Computed values

Crystal, Space group, Case, lab value, Method, Remark, Result
bcc silver, -, +3.6% uniaxial strain along [001], "unstrained Ag (phase not stated): band gap = 0 eV (a metal, no gap)", hybrid DFT (HSE06), -, calculated E_g 0.0 eV
CdS3Sn3Te, R3m, -, -, DFT (r2SCAN), -, average volume per atom 32 Å³/atom
Cl2CoO2Sr2, I4/mmm, -, "a = 4.063, c = 15.125 Å (powder X-ray diffraction)", r2SCAN+rVV10, -, lattice constant a 4.029 Å; lattice parameter c 15.09 Å; ρ 4.572 g/cc; mean nearest-neighbour distance 2.383 Å
CoPd2, C2/m, spins ferromagnetic, -, DFT (r2SCAN), -, lattice constant a 10.23 Å; cell length b 2.730 Å; lattice parameter c 6.215 Å; ρ 10.86 g/cc; mean nearest-neighbour distance 2.523 Å; lattice angle β of the conventional cell 106.6 degrees
ReSnTe4, C2/m, -, -, rVV10, -, average volume per atom 30 Å³/atom
AuCu2Pd3Pt2, C2/m, +3.6% uniaxial strain along [010], -, DFT (r2SCAN), -, longest center-to-vertex distance in the Pd coordination polyhedron 2.782 Å; strain averaged over the two transverse directions -1.310 %
CO8Si3, C2, -, -, WC, doubtful, hole effective mass (harmonic mean over directions) 5.828 m_0
Lu5TiZn6, Immm, -, -, MACE-MPA-0 (machine-learned potential), -, ΔE_f -0.3 eV/atom
Sr2SnBr8, C2/m, -, -, HSE06+BSE, -, median energy of optical transitions 6.532 eV
SnSiAs2, I-42d, -, -, vdW-DF-cx, -, lowest optical-branch frequency at the BZ center (negative for an imaginary mode) 41.42 cm-1
F6NiSn2, P-3, spins alternating (10-11) planes, -, rVV10, -, magnetization M 0.0 μB per atom
BrCl3Cs2Ge, I4mm, on the lattice of Cs2SnCl3Br, -, B3LYP, -, calculated lowest direct band-gap energy E_dir 3.151 eV
hexagonal zirconium monoxide, P-62m, +1.5% biaxial strain in the (0001) plane, -, PET-MAD-S 1.6 (machine-learned potential), -, energy relative to the unstrained structure 6.387 meV/atom; average of the two in-plane principal stresses (tension taken as positive) 5.183 GPa
FeO6Sr2Ta, P4/mmm, -, -, DFT-PBEsol, -, ΔE_f -2.7 eV/atom
Co2Lu4Sn5, C2/m, -, -, HSE12s, -, DOS within ~0.4 eV of E_F 0.390 states/eV per atom
LaSmRh4Si4, Cmmm, -, -, DFT-PBEsol, -, longest center-to-vertex distance in the Rh coordination polyhedron 2.392 Å
In4Se3S, P3m1, -, -, r2SCAN+rVV10, doubtful: it includes the strain energy of another functional's geometry, ΔE_f -0.7 eV/atom
Al4CuIr3, I4/mmm, I4/mmm order with 42% unlike pairs, -, DFT (LDA), -, DOS within ~0.4 eV of E_F 0.279 states/eV per atom
BiBrCaO2, C2/m, -, -, DFT-PBEsol, -, average volume per atom 19 Å³/atom
ordered Zn0.75Hg0.25Se0.5Te0.5, Amm2, on the lattice of Cd3HgSe2Te2, -, hybrid DFT (HSE06), -, calculated E_g 0.8 eV
Al4NbRu5, P4/mmm, -, -, PET-OMAD-S (machine-learned potential), -, elastic stiffness coefficient c44 107.7 GPa; Voigt-Reuss-Hill Poisson ratio ν_VRH 0.281; longitudinal wave velocity of the polycrystalline aggregate 6.417 km/s; transverse wave speed c_T in a polycrystalline solid 3.542 km/s; θ_D from elastic constants 491.4 K
Co4Ga3Ru, P4/mmm, -, -, PBEsol+SOC, -, DOS within ~0.2 eV of E_F 0.818 states/eV per atom; highest spin magnetic moment among all atomic sites 0.468 μ_B; magnitude of the largest atomic orbital magnetic moment 0.016 μ_B
CaInLaLi, P-43m, -, -, PET-MAD-S 1.6 (machine-learned potential), -, ΔE_f -0.4 eV/atom
C3H3BrN2S3, P21/m, -, -, r2SCAN+D3(BJ), -, hole effective mass (harmonic mean over directions) 2.533 m_0
ordered Ga0.6Al0.4P0.8As0.2, R3m, +1.5% biaxial strain in the (0001) plane, -, hybrid DFT (HSE06), -, calculated lowest direct band-gap energy E_dir 2.221 eV
ordered Ba0.5Sr0.5Pb2, P2/m, -, -, WC, doubtful: it includes the strain energy of another functional's geometry, ΔE_f -0.5 eV/atom
Al2Ca2Cu5, P4/mmm, -, -, PBEsol+SOC, doubtful, DOS within ~0.2 eV of E_F 0.498 states/eV per atom
CGe3Si2, P3m1, -, -, MACE-MPA-0 (machine-learned potential), -, average volume per atom 18 Å³/atom
Hf2Se10Sn3, C2/m, -, -, PET-MAD-S 1.6 (machine-learned potential), doubtful: it includes the strain energy of another functional's geometry, ΔE_f -0.8 eV/atom
B2 RhSc, Pm-3m, -, formation enthalpy = -189 kJ/mol, hybrid DFT (HSE06), doubtful: it includes the strain energy of another functional's geometry, ΔE_f -1.3 eV/atom
As2CV2, R-3m, +1.5% biaxial strain in the (0001) plane, -, PBEsol+DMFT, -, maximum PM-phase persistent d-shell moment 0.122 μ_B; max. d-shell μ_inst 1.778 μ_B; quasiparticle mass enhancement 1.159
Ti2Co3Ni2Al3, P4mm, -, -, PBEsol+SOC, -, DOS within ~0.2 eV of E_F 0.796 states/eV per atom; highest spin magnetic moment among all atomic sites 0.003 μ_B